DFT results

| Compound | Space group | Case | Functional | Remark | Result | experiment |
|---|---|---|---|---|---|---|
| L10 PtNi | #123 | (110) face, 5.7 Å thin film | DFT-PBEsol | - | density of states within about 0.2 eV of the Fermi level 1.752 states/eV per atom; spin polarisation near the Fermi level -39.90 %; largest spin moment on one atom 0.800 μB | - |
| zincblende AlP | - | Pb incorporated on the Al sublattice (Pb_Al), substitution level 1/16 | DFT-PBEsol | - | largest spin moment on one atom 0.102 μB | - |
| PbSiC2 | #160 | (11-20) face, 6.8 Å thin film | DFT-PBEsol | - | mean distance to the nearest neighbour 1.837 Å; distance between the film's outermost nuclei 6.694 Å; shortest distance between two atoms 1.400 Å | - |
| SnZrTiS6 | - | sheet | WC | - | energy of formation -1.15 eV/atom | - |
| ScLuSi2O7 | #5 | neutral H interstitial (H_i), 33 atoms per supercell | DFT-PBE | - | largest spin moment on one atom 0.279 μB | - |
| BiInBr6 | - | sheet | DFT-PBE | - | ionization energy 7.20 eV | - |
| WGeSi | #107 | (110) face, 4.6 Å thin film | DFT-PBE | - | surface energy 1.87 J/m2 | - |
| Ga8Se5S3 | #156 | - | MACE-MPA-0+D3(BJ) (machine-learned potential) | - | shear modulus (Hill average) 21.46 GPa; Young's modulus (Hill average) 53.76 GPa; elastic constant C11 99.64 GPa; elastic constant C12 30.52 GPa; elastic constant C13 11.62 GPa; elastic constant C33 47.41 GPa | - |
| Cu2STe | #99 | Sb incorporated on the S sublattice (Sb_S), 6.25% Sb doping | r2SCAN+D4 | - | density of states within about 0.4 eV of the Fermi level 0.514 states/eV per atom | - |
| Ga4PAs3 | #8 | (010) face, 6.0 Å thin film | DFT-PBE | - | electron affinity 4.72 eV | - |
| Al2LuScO6 | #164 | F incorporated on the O sublattice (F_O) (site 1 of 3), substitution level 1/18 | DFT-PBE | doubtful: the moment doesn't fit the electron count, so bands are partly filled on this k-mesh | net spin moment of the cell 0.875 μB; largest spin moment on one atom 0.149 μB | - |
| Si2CN4 | Aea2 | (100) surface, 13.8 Å film | DFT-PBEsol | - | electron affinity 2.90 eV | - |
| MoWSe4 | #187 | neutral Mo vacancy (V_Mo), 24-atom supercell at +0.75% equibiaxial strain parallel to (0001), pure elements as reservoirs | DFT (LDA) | doubtful: it includes the strain energy of another functional's geometry | defect formation energy 5.45 eV | - |
| rhombohedral Sb | - | substitutional Bi atom (Bi_Sb), substitution level 1/32 | DFT-r2SCAN | - | substitution energy 0.02 eV | - |
| B2 CuY | - | (110) face, 7.4 Å thin film | DFT-r2SCAN | doubtful: it includes the strain energy of another functional's geometry | surface energy 1.20 J/m2 | - |
| TiSiO4 | P2 | neutral Ti vacancy (site 2 of 3), 36-atom cell | DFT-PBEsol | - | net spin moment of the cell 2 μB; largest spin moment on one atom 0.396 μB | - |
| MgGeTi2O6 | R3 | - | DFT (LDA) | doubtful: it includes the strain energy of another functional's geometry | energy of mixing from MgTiO3 and GeTiO3 in the R-3 structure 63.31 meV/atom | - |
| Al6CuNi2Pt | #156 | Sn incorporated on the Al sublattice (Sn_Al) (next to 6 Ni), substitution level 1/18 | DFT-PBEsol | - | density of states within about 0.4 eV of the Fermi level 0.215 states/eV per atom | - |
| As2Se3 | #14 | sheet, 2-layer stack | DFT (LDA) | - | ionization energy 5.32 eV | - |
| chalcopyrite GaCuS2 | #122 | Al incorporated on the Ga sublattice (Al_Ga), substitution level 1/8 | DFT-PBEsol | - | theoretical widest gap near the Fermi level 0.807 eV; theoretical gap between filled and empty levels 0.807 eV | undoped GaCuS2 (chalcopyrite, I-42d): band gap 2.43 eV (direct) |
| Sn4P4IBr3 | #1 | - | DFT-PBEsol | - | mean distance from Br to its nearest neighbour 2.788 Å | - |
| Zn5CdTe3Se3 | #8 | - | DFT (LDA) | - | energy of formation -0.49 eV/atom | - |
| RbCsI2 | #166 | (11-20) face, 13.5 Å thin film | revPBE | - | ionization energy 4.67 eV | - |
| MoTaN | #129 | (100) face, 6.2 Å thin film | DFT-PBE | - | mean distance to the nearest neighbour 2.100 Å; distance between the film's outermost nuclei 4.651 Å; shortest distance between two atoms 2.005 Å | - |
| wurtzite SiGe | - | (10-10) face, H-capped slab of thickness 13.6 Å | DFT-PBE | - | ionization energy 4.35 eV | - |
| Ga3InN4 | #156 | Sn incorporated on the Ga sublattice (Sn_Ga) (site 3 of 3), 8.33% Sn doping | mBJ | - | theoretical widest gap near the Fermi level 1.201 eV; theoretical gap between filled and empty levels 0.000 eV | In0.25Ga0.75N (alloy, wurtzite, P63mc): band gap 2.71 eV (film, spectroscopic ellipsometry) |
| LaNiSi2 | Cmcm | (001) surface, 4.1 Å film | r2SCAN+rVV10 | - | density of states within about 0.2 eV of the Fermi level 0.683 states/eV per atom | - |
| monoclinic CsH2PO4 | #11 | - | DFT-PBE | - | energy of formation -1.83 eV/atom | formation enthalpy -374 kcal/mol (298 K) |
| CoCl2 | - | neutral Co vacancy (V_Co) in a sheet, 36 atoms per supercell | DFT-PBE | - | height between the outermost atoms 2.738 Å; mean outward shift of the defect site's first shell of neighbours 0.144 Å; largest shift of a host atom 0.150 Å | - |
| Bi2Sb2STe5 | Pm | sheet, 3 layers | PBE+D3 | doubtful | ionization energy 5.24 eV | - |
| PtZrGe2 | #31 | - | DFT-PBE | - | lattice constant a 4.111 Å; lattice constant b 6.286 Å; lattice constant c 5.614 Å; density 9.882 g/cm³; mean distance to the nearest neighbour 2.613 Å; shortest distance between two atoms 2.554 Å | - |
| ZnCdSeTe | #156 | (11-20) face, 6.5 Å thin film | DFT-PBE | - | surface energy 0.13 J/m2 | - |